Within B3LYP, CuAu-type NbIr is found to have a lattice constant a of 2.885 Å and a lattice constant c of 3.906 Å. When NbIr (P4/mmm) is measured, a = 2.848, c = 3.859 Å (diffraction).
Within r2SCAN0, B35 FeGe is found to have a spin moment of Fe of 3.05 μB. Measurements on FeGe (P6/mmm) find an ordered moment of 1.67 μB (hexagonal, for Fe, 4.2 K).
Pb₃Bi(PO₄)₃ (Cc) (at the r2SCAN geometry) was studied in LC-ωPBE, where its calculated least direct gap equals 10.26 eV.
Within PBE0, Cs₂ZnGe₃S₈ (P2₁/c) (remark: it relaxed far from the starting structure) is found to have a calculated band gap of 4.14 eV. When Cs2ZnGe3S8 (phase not stated) is measured, the band gap is 3.32 eV.
Within DD-r2SCANH with spin-orbit coupling, AgPd(IO₃)₃ (P-1) (at the r2SCAN geometry) is found to have a calculated band gap of 3.96 eV.
LiCaAlF6 (P-31c) was studied in B3LYP, where its calculated least direct gap equals 10.27 eV. As measured, LiCaAlF6 (P-31c) has an optical gap of 11.07 eV (VUV absorption edge at 112 nm).
K₄Ge(P₂S₆)₂ (C2/c) (structure relaxed with r2SCAN+rVV10) was studied in r2SCANh, where its calculated least direct gap equals 3.15 eV.
wolframite InTaO₄ (P2/c) was studied in r²SCAN, where its elastic constant C66 equals 76.5 GPa.
GdNi (Cmcm) was studied in PET-OMATPES (a learned potential that was trained on r2SCAN), at its own relaxed structure and not DFT's, where its volume equals 20.3 Å³/atom. As measured, GdNi (Cmcm) has a volume of 20.66 Å³/atom (diffraction).
Co2B (I4/mcm) was studied in optB88-vdW, where its lattice constant a equals 4.946 Å and its lattice constant c equals 4.270 Å. When it is measured, a = 5.016, c = 4.22 Å (CuAl2 type, X-ray powder diffraction).
Within BLYP, Cr2AlC MAX phase (P63/mmc) is found to have an elastic constant C33 of 312 GPa, an elastic constant C44 of 110 GPa and an elastic constant C66 of 120 GPa.
Within BLYP, TiS₃ (P2₁/m) (remark: it relaxed far from the starting structure) is found to have a calculated band gap of 0.36 eV. Measurements on it find a band gap of 1.3 eV.
Within AM05, L12 Mn3Ir (Pm-3m) is found to have a volume of 11.8 Å³/atom.
BaLa₂In₂Se₇ (Pbam) (structure relaxed with r2SCAN+rVV10) was studied in DD-r2SCANH with spin-orbit coupling, where its calculated least direct gap equals 1.76 eV.
K3Cr2P3S12 (P21/c) was studied in B3LYP (remark: it relaxed far from the starting structure), where its calculated band gap equals 3.32 eV.
Within r²SCAN, 3R-AgInO₂ is found to have a lattice constant a of 3.285 Å and a lattice constant c of 18.943 Å. In the lab, it shows a = 3.277, c = 18.878 Å (diffraction).